{"compound": "BaAlGaSe4", "space_group": "Ama2", "system": "under uniaxial strain of +1.5% in the [001] direction", "method": "PET-OMat-S+D3(BJ) (machine-learned potential)", "energy relative to the unstrained structure [meV atom⁻¹]": 1.324, "σ (uniaxial, tension positive) [GPa]": 0.993}
{"compound": "In5GaN5As", "space_group": "P3m1", "method": "PBEsol", "density of states N(E) averaged over approximately E_F ± 0.4 eV [states/eV per atom]": 0.127, "G_VRH [GPa]": 33.46, "modulus of elasticity (Hill average) [GPa]": 91.37, "single-crystal elastic constant C11 [GPa]": 173.9, "single-crystal elastic constant C12 [GPa]": 82.27, "single-crystal elastic constant C13 [GPa]": 76.78}
{"compound": "HfW2O8", "space_group": "P-3m1", "method": "rVV10", "remark": "doubtful: it relaxed to a cell whose proportions differ from the given one's by over 8%", "calculated minimum direct energy gap [eV]": 3.721}
{"compound": "LaWN3", "space_group": "P2_1/m", "method": "HSE06", "calculated band gap E_g [eV]": 2.7, "experiment": "LaWN3 (R3c): band gap 1.2 eV (powder)"}
{"compound": "ZnPd5As", "space_group": "P4/mmm", "method": "MACE-MPA-0 (machine-learned potential)", "min. optical phonon freq. at Γ (imag. as negative) [1/cm]": 80.92}
{"compound": "Ti4WIr3", "space_group": "I4/mmm", "method": "PBEsol", "remark": "without LO-TO splitting", "highest phonon wavenumber at q = 0 (without LO–TO splitting) [1/cm]": 351}
{"compound": "NbAuIn2", "space_group": "P4/mmm", "method": "MACE-MPA-0 (machine-learned potential)", "bulk modulus B [GPa]": 113}
{"compound": "CrMoPd8", "space_group": "P4/m", "method": "r2SCAN+rVV10", "remark": "not the ground state", "density of states N(E) averaged over approximately E_F ± 0.2 eV [states/eV per atom]": 0.788, "spin polarisation near the Fermi level [%]": 16.16, "maximum local spin moment [μ_B]": 3.413}
{"compound": "In2Al2N3Sb", "space_group": "Pm", "system": "(100) biaxial strain, ε = +3%", "method": "r²SCAN", "min. optical phonon freq. at Γ (imag. as negative) [1/cm]": 60.15}
{"compound": "LiNbO3-type MgTiO3", "system": "under uniaxial strain of -1.5% in the [0001] direction", "method": "LDA", "calculated minimum direct energy gap [eV]": 3.534, "experiment": "unstrained MgTiO3 (R-3): band gap 3.7 eV (298 K)"}
{"compound": "PtNO2F6", "space_group": "Cmmm", "method": "r2SCAN+D3(BJ)", "b-axis length [angstrom]": 6.885, "lattice constant c [angstrom]": 5.547, "mass per unit volume [g/cm³]": 4.636, "nearest-neighbor distance averaged over all atoms [angstrom]": 1.660}
{"compound": "SrLi2Al3", "space_group": "P6/mmm", "method": "LDA", "remark": "without LO-TO splitting", "highest phonon wavenumber at q = 0 (without LO–TO splitting) [1/cm]": 458}
{"compound": "MgAgScTe3", "space_group": "Cm", "method": "HSE03", "isotropic aggregate V_S [km/s]": 1.406, "Debye temperature from elastic wave velocities [K]": 145.7}
{"compound": "WMoO4", "space_group": "R3m", "method": "r2SCAN+rVV10", "hole effective mass (harmonic mean over directions) [m_0]": 0.490}
{"compound": "LiNbOsSi", "space_group": "F-43m", "method": "MACE-MPA-0+D3(BJ) (machine-learned potential)", "longitudinal wave velocity of the polycrystalline aggregate [km/s]": 6.133, "isotropic aggregate V_S [km/s]": 2.964, "Debye temperature from elastic wave velocities [K]": 416.2}
{"compound": "BeZn2SeTe2", "space_group": "P3m1", "method": "PET-OMat-S+D3(BJ) (machine-learned potential)", "min. optical phonon freq. at Γ (imag. as negative) [1/cm]": 36.79}
{"compound": "Bi2Sb2S2TeSe3", "space_group": "Cm", "method": "r2SCAN+D3(BJ)", "remark": "doubtful: the gap is so narrow that the bands may be inverted", "effective mass of electrons [m_0]": 0.44}
{"compound": "PdPtAgAl", "space_group": "I4/mmm", "method": "r²SCAN", "remark": "without LO-TO splitting", "highest phonon wavenumber at q = 0 (without LO–TO splitting) [1/cm]": 348}
{"compound": "Rb3YBr6", "space_group": "R-3", "method": "r²SCAN", "effective mass of electrons [m_0]": 0.95}
{"compound": "MgFeO2", "space_group": "I4_1/amd", "method": "OFR2", "atomic volume [Å³ per atom]": 9}
{"compound": "Ti3Mo2Zn", "space_group": "Cmmm", "method": "PBEsol", "remark": "without LO-TO splitting", "highest phonon wavenumber at q = 0 (without LO–TO splitting) [1/cm]": 273}
{"compound": "Cd2PCl2", "space_group": "C2/m", "method": "LDA", "formation energy [eV per atom]": -0.7}
{"compound": "Co2AlSi2", "space_group": "P-3m1", "system": "+1.5% (10-10) biaxial strain, out-of-plane dimension fixed", "method": "PBEsol+DMFT", "maximum PM-phase persistent d-shell moment [μ_B]": 0.029, "largest unscreened (instantaneous) d-shell local moment [μ_B]": 1.296, "mass enhancement m*/m": 1.196}
{"compound": "LiInSSe", "space_group": "I2_12_12_1", "system": "under uniaxial strain of -3% in the [100] direction", "method": "PBEsol", "energy relative to the unstrained structure [meV atom⁻¹]": 1.369, "σ (uniaxial, tension positive) [GPa]": -0.581}